First-principles data

Calculations on SiGe in No. 36 with Tersoff (force field) yield a cell volume per atom of 21 A^3/atom. Calculations on Ga4AlP5 in Imm2 with SevenNet-0 (machine-learned potential) yield a cell volume per atom of 21 A^3/atom. With DFT (PBE), we obtain for 4H-elemental silver a cell volume per atom of 18 A^3/atom. In experiments on it, the volume is 18.04 Å³/atom (diffraction). With r2SCAN+rVV10, we obtain for SnZr3O8 in No. 148 a cell volume per atom of 12 A^3/atom. With DFT (PBE), we obtain for TiCo2Al in P4/mmm a cell volume per atom of 12 A^3/atom. Calculations on AlGaPSb in No. 156 with DFT (PBEsol) yield a cell volume per atom of 25 A^3/atom. Calculations on NiPtRu2 in No. 8 with MACE-MPA-0 (machine-learned potential) yield a cell volume per atom of 14 A^3/atom. Calculations on SnSiO4 in No. 14 with PET-OMat-S+D3(BJ) (machine-learned potential) yield a cell volume per atom of 10 A^3/atom. With SCAN, we obtain for tetragonal BaTiO3 in P4mm a cell volume per atom of 13 A^3/atom. Experimentally, it has a volume of 12.81 Å³/atom (298 K, diffraction). Calculations on AuK2RbO in No. 123 with LAK yield a cell volume per atom of 31 A^3/atom. With DFT (PBEsol), we obtain for Al2AsSb in No. 160 a cell volume per atom of 26 A^3/atom. Calculations on NbTiC2 in No. 123 with WC yield a cell volume per atom of 11 A^3/atom. With MACE-MPA-0 (machine-learned potential), we obtain for V2TiHfO8 in No. 1 a cell volume per atom of 11 A^3/atom. With PBE+U, we obtain for zinc blende cadmium(II) sulfide a cell volume per atom of 26 A^3/atom. In the lab, it shows a volume of 24.81 Å³/atom (diffraction). With PBE+D3(BJ), we obtain for BiAs3Sb4Se6Te6 in No. 6 a cell volume per atom of 27 A^3/atom. With MACE-MPA-0 (machine-learned potential), we obtain for hafnium titanate in No. 11 (remark: doubtful) a cell volume per atom of 19 A^3/atom.